trigonal GeCSi2O8 in P3, no. 143, at 15 GPa
functional: PET-OMAD-S (machine-learned potential)
V/N: 11.7 Å^3/atom

cubic Ba2BiTaO6, uniaxially strained by +1.5% along [001]
functional: PBEsol
theoretical E_g^dir: 2.615 eV
expt.: Ba2BiTaO6 (R-3): band gap = 3.2 eV (film, 40 nm, optical absorption)

GeSSe, two-dimensional crystal, lattice fixed to that of PtSSe
functional: PBEsol
remark: doubtful
ionization energy: 6.37 eV

tetragonal Y6ZnInC2 (yttrium zinc indium carbide) in P4/mmm, no. 123
functional: PBEsol
V/N: 22.8 Å^3/atom

orthorhombic BaCuF4 (barium copper fluoride) in Cmc21, no. 36, uniaxially strained by -1% along [100]
functional: PET-OMat-S (machine-learned potential)
total energy per atom referenced to zero strain: 0.120 meV per atom
uniaxial stress σ (positive in tension): -0.254 GPa

tetragonal SrCaV2O6 (strontium calcium vanadium oxide) in P4/mmm, no. 123
functional: SevenNet-0 (machine-learned potential)
lowest ω_opt(Γ) (< 0 if imaginary): 51.57 cm^-1

trigonal CsRbZrF6 (cesium rubidium zirconium fluoride) in P3m1, no. 156
functional: PET-MAD-S 1.6 (machine-learned potential)
C44: 14.32 GPa
Poisson's ratio (Voigt–Reuss–Hill average): 0.291
polycrystalline longitudinal sound velocity: 3.263 km s⁻¹
transverse elastic wave velocity in the polycrystal: 1.771 km s⁻¹
Θ_D (elastic): 222.6 K

trigonal SrBa2F6 (strontium barium fluoride) in P-3m1, no. 164
functional: HSE06@PBE
theoretical E_g: 8.87 eV

tetragonal Ga2PAs in P-4m2, no. 115
functional: PBE
Voigt–Reuss–Hill shear modulus: 45.71 GPa
VRH-averaged elastic modulus E: 112.2 GPa
C11: 138.0 GPa
C12: 21.68 GPa
C13: 46.89 GPa

hexagonal InCr2Mn3O9 (indium chromium manganese oxide) in P63cm, no. 185
functional: PBE+U
V/N: 11.3 Å^3/atom

rhombohedral Li2TaNbO6 (lithium tantalum niobium oxide) in R-3, no. 148, uniaxially strained by -1.2% along [0001]
functional: rSCAN
electron band mass: 0.65 mₑ

monoclinic Zn4S3Se in Pm, no. 6
functional: PBE
directionally averaged hole effective mass (harmonic mean): 0.386 mₑ